Computed values

Calculations on VNiSi (space group #216) with GGA-PBE (remark: doubtful) yield a D(E) averaged from about 0.4 eV below to about 0.4 eV above EF of 0.985 states/eV per atom and a spin polarisation in the vicinity of the Fermi level of 69.91 %.
Calculations on a (001) film of KI (about 10 Å thick, with Na for the outermost K) with GGA-PBEsol yield an E_vac − E_CBM of 2.67 eV.
Calculations on 2H-SiGe with GGA-PBE yield an average volume per atom of 21.9 A^3/atom.
Calculations on the neutral O vacancy (V(O)) (site 1 of 5) in a sheet of diniobium pentoxide (28-atom supercell) with GGA-PBEsol yield a thickness t measured between outermost atomic centres of 7.557 Å, a mean outward relaxation of the nearest neighbours around the defect of -0.020 Å and a largest displacement of a host atom of 0.234 Å.
Calculations on elemental silicon (space group #12) with r²SCAN yield a calculated widest band gap in the vicinity of the Fermi level of 0.427 eV and a calculated electronic gap between occupied and empty levels of 0.427 eV. When Si (diamond cubic, Fd-3m) is measured, the band gap is 1.12 eV (300 K, absorptance spectroscopy with Tauc analysis).
Calculations on the LaAg2 (110) surface (space group #74) (10.0 Å slab) with GGA-PBE (remark: doubtful: it includes the strain energy of another functional's geometry) yield an E_surf of 0.88 J/m².
With vdW-DF-C09, we obtain for ZrGa2 (space group #65) a D(E) averaged from about 0.2 eV below to about 0.2 eV above EF of 0.345 states/eV per atom.
Calculations on a neutral Sn vacancy in HfSnS4 (space group P3m1) (24-atom cell, from the pure elements) with MACE-MPA-0+D3(BJ) (machine-learned potential) yield an E_form of 4.14 eV.